{"formula": "orthorhombic Pt2GeSi (0 1 0)", "sg": "Pmc21", "case": "6.0 Å thick film", "xc": "LDA", "surface energy per unit area [J m⁻²]": 2.04}
{"formula": "trigonal TaNbC (11-20)", "sg": "P3m1", "case": "4.7 Å thick film", "xc": "PBE", "surface energy per unit area [J m⁻²]": 3.17}
{"formula": "orthorhombic germanium(II) sulfide", "case": "2D sheet, 3L", "xc": "r²SCAN", "ionization energy [eV]": 5.14, "observed": "GeS (orthorhombic (GeS-type, Pnma)): ionisation energy = 5.7 eV (photoemission)"}
{"formula": "beta-indium(II) selenide", "sg": "P63/mmc", "case": "2D sheet, 3L", "xc": "HSE06+D3(BJ)-ATM", "ionization energy [eV]": 5.96}